[HSEsol] Ca3Al2Si3O12 in Ia-3d: formation energy per atom = -3.26 eV per atom; vs measured: formation enthalpy = -6642.9 kJ/mol (grossular, 298 K)
[HSE06+D3] ErFeO3 in Pnma: formation energy per atom = -2.86 eV per atom; vs measured: formation enthalpy = -1397 kJ/mol (compiled experimental thermochemistry)
[BEEF-vdW, with its ensemble's spread] ottemannite Sn2S3 in Pnma: formation energy per atom = -0.44 eV per atom; vs measured: formation enthalpy = -63 kcal/mol, or -0.546 eV/atom (298 K)
[hybrid DFT (HSE06)] CaZn2P2 in P-3m1, trigonal: formation energy per atom = -0.81 eV per atom
[RPBE] Heusler Ni2MnSn in Fm-3m: formation energy per atom = -0.17 eV per atom; vs measured: formation enthalpy = -119 kJ/mol, or -0.308 eV per atom (give or take 0.03, by high-temperature direct reaction calorimetry)
[optB88-vdW] cubic barium zirconate: formation energy per atom = -3.62 eV per atom; vs measured: formation enthalpy = -1779.5 kJ/mol (298 K)
[r2SCANh] Ru2TiGe in Fm-3m: formation energy per atom = -0.90 eV per atom
[RPBE] russellite bismuth tungstate: formation energy per atom = -1.56 eV per atom; vs measured: formation enthalpy = -1441 kJ/mol (oxide-melt solution calorimetry)
[BLYP] RbTbSe2 in R-3m, rhombohedral: formation energy per atom = -1.81 eV per atom
[DFT (r2SCAN)] WOF4 in P-1: formation energy per atom = -2.78 eV per atom; vs measured: WOF4 (C2/m): formation enthalpy = -1407 kJ/mol, or -2.43 eV/atom (298 K)
[r2SCAN0] C15 LuRh2: formation energy per atom = -0.91 eV per atom
[PBE0] Tl2TeBr6 in P4/mnc, tetragonal: formation energy per atom = -0.66 eV per atom
[DFT (PBEsol)] chalcopyrite zinc tin arsenide: formation energy per atom = -0.15 eV per atom; vs measured: formation enthalpy = -58.6 kJ/mol
[vdW-DF-cx] olivine-type Tm2ZnS4: formation energy per atom = -1.76 eV per atom
[RPBE] calcium tetraborate in P2_1/c, monoclinic: formation energy per atom = -2.46 eV per atom; vs measured: formation enthalpy = -3360.3 kJ/mol (single crystal, 298 K)
[rVV10] Tl6SeI4 in P4/mnc: formation energy per atom = -0.58 eV per atom; vs measured: formation enthalpy = -609.7 kJ/mol, or -0.5745 eV/atom (298 K, EMF)
[PBE+D3] KYbSiS4 in P21: formation energy per atom = -1.33 eV per atom
[DFT (PBE)] SrSn2Se4 in Fdd2, orthorhombic: formation energy per atom = -0.83 eV per atom
[r2SCAN+D3] Re2P in Pnma, orthorhombic: formation energy per atom = -0.35 eV per atom
[SCAN] type-II clathrate Na3Si17: formation energy per atom = 0.01 eV per atom
[optB86b-vdW] antifluorite dipotassium oxide: formation energy per atom = -1.20 eV per atom; vs measured: formation enthalpy = -86.4 kcal/mol (anti-fluorite, 298 K)
[rev-vdW-DF2] HoAu2 in I4/mmm, tetragonal: formation energy per atom = -0.93 eV per atom
[r2SCAN+D4] cubic Laves phase HfZn2: formation energy per atom = -0.28 eV per atom
[r2SCANh] cubic strontium fluoride in Fm-3m, cubic: formation energy per atom = -4.27 eV per atom; vs measured: formation enthalpy = -1215 kJ/mol (298 K)